MS2 predicts that BaAu2B2 in I4/mmm, tetragonal has a density of electronic states g(E) within roughly 0.2 eV on either side of the Fermi level of 0.331 states/eV per atom.
r²SCAN+rVV10 gives V6Mo3MnCr2 in Cmmm, orthorhombic ([010] axis strained uniaxially by +2.4%) a V/N of 13.1 Å3/atom.
HISS+SOC gives MgSb2O6 in C2/m (remark: without LO-TO splitting) a top zone-centre optical mode of 861 1/cm.
r2SCAN meta-GGA gives NiBiIn4 in P4/mmm a lowest q = 0 optical phonon frequency ν_opt (minus sign if imaginary) of 42.30 1/cm.
DFT (PBEsol) predicts that ZrCoSi2 in R-3m, rhombohedral has a bulk resistivity at room temperature of 21.2 μΩ-cm.
HISS gives YCu4Ag in F-43m, cubic a density of electronic states g(E) within roughly 0.2 eV on either side of the Fermi level of 0.483 states/eV per atom.
r²SCAN+D3(BJ)-ATM gives ordered YAl0.5Ga0.5WO6 in P-3, trigonal (remark: doubtful: it includes the strain energy of another functional's geometry) an E_form of -2.82 eV atom⁻¹.
PBEsol+SOC gives Y3LuB4 in Cm, monoclinic a density of electronic states g(E) within roughly 0.4 eV on either side of the Fermi level of 0.652 states/eV per atom.
r²SCAN+D3(BJ) predicts that ZrAs2O6F2 in P-3m1, trigonal (under 8 GPa pressure) (remark: without LO-TO splitting) has a top zone-centre optical mode of 1053 1/cm.
WC predicts that Co2AgAl in P3m1, trigonal ([1-100] axis strained uniaxially by +2%) has a net magnetization of 0.80 Bohr magnetons per atom.
HSE06 hybrid DFT gives K2CaSn2S4 in C2/m, monoclinic (ε_biax = +1.2% in the (100) plane) a calculated VBM–CBM gap of 1.61 eV.
MACE-MPA-0 (machine-learned potential) gives TaNb2N in C2/m, monoclinic a V/N of 14.8 Å3/atom.
r2SCAN meta-GGA predicts that MoCo6Ga in P4/mmm, tetragonal (remark: doubtful: the reference from which the result counts may be unsound) has an E_form of 0.14 eV atom⁻¹.
r2SCAN meta-GGA predicts that antiperovskite Mg3NBi has an incompressibility of 82 GPa.
DFT (PBEsol) predicts that MgHfRuAu in F-43m, cubic has an E_form of -0.40 eV atom⁻¹.
r²SCANh gives V3GaO8 in Cm, monoclinic ([010] axis strained uniaxially by -1.2%) a largest on-site spin moment of 0.775 μB, a strain energy E_s of 1.199 meV/atom and a σ_uniaxial (tensile > 0) of -2.629 GPa.
HISS+SOC gives ordered PtSn0.5Si0.5S in P21, monoclinic (remark: doubtful: it includes the strain energy of another functional's geometry) a ΔE_mix vs. Pca21 PtSiS and Pca21 PtSnS of 51.92 meV/atom.
DFT (PBEsol) gives ruthenium dinitride in Pnnm, orthorhombic ([001] axis strained uniaxially by +4.5%) a strain energy E_s of 20.23 meV/atom and a σ_uniaxial (tensile > 0) of 15.91 GPa.
DFT (PBEsol) gives KRhTe2 in P-3m1 (remark: doubtful) a mean electronic dielectric constant ε_∞ of 15.63 and a directionally averaged long-wavelength refractive index of 3.953.
DFT-LDA predicts that CuGeAsSe in R3m, rhombohedral has a lowest q = 0 optical phonon frequency ν_opt (minus sign if imaginary) of 53.73 1/cm.
GAM gives ordered Al1.5Ga0.5YN3 in P-6m2, hexagonal (remark: doubtful: it includes the strain energy of another functional's geometry) an E_form of -0.25 eV atom⁻¹.
HSE12s gives InGaBAlAs4 in Pm, monoclinic an average electron effective mass of 0.09 m_0.
HSE06 hybrid DFT predicts that TaRu5 in Cmmm, orthorhombic (with the lattice vectors of TaNi5) has a calculated VBM–CBM gap of 0.00 eV.
HSE06 hybrid DFT gives LaSc2NS2 in P-3m1, trigonal (remark: without LO-TO splitting) a top zone-centre optical mode of 428 1/cm.
r2SCAN meta-GGA gives Sr4SnTe5 in I4/mmm, tetragonal ([001] axis strained uniaxially by -1.5%) a mean transverse strain ε_trans of 0.162 %.
vdW-DF2 gives scandium orthoniobate in C2/c, monoclinic (remark: doubtful) a harmonic mean of the directional hole effective masses of 2.453 m_0.
r2SCAN meta-GGA predicts that HfTi2GeC4 in P3m1 has a calculated smallest valence-to-conduction band gap at the same k-point of 1.248 eV.
r²SCAN+rVV10 predicts that VInSbF6 in P3, trigonal has an average electron effective mass of 0.77 m_0.
TASK predicts that YScCu2O2Te2 in P4mm has an average electron effective mass of 1.29 m_0.
As measured, unstrained BaSi2 (P6/mmm) has a volume of 26.87 Å³/atom (diffraction). DFT-LDA gives barium silicide in P6/mmm, hexagonal ([11-20] axis strained uniaxially by -1%) a V/N of 23.8 Å3/atom.
HSE06 hybrid DFT predicts that Nb2Cr3Mo in R-3m, rhombohedral (ε_biax = +1% in the (0001) plane) has a density of electronic states g(E) within roughly 0.2 eV on either side of the Fermi level of 0.603 states/eV per atom, a strain energy E_s of 3.072 meV/atom and an average of the two in-plane principal stresses (tension taken as positive) of 3.318 GPa.
LDA (VWN) predicts that ordered W0.5Mo0.5 in Fd-3m, cubic (remark: doubtful: it includes the strain energy of another functional's geometry) has an E − E(Cmmm) of -4.08 meV/atom.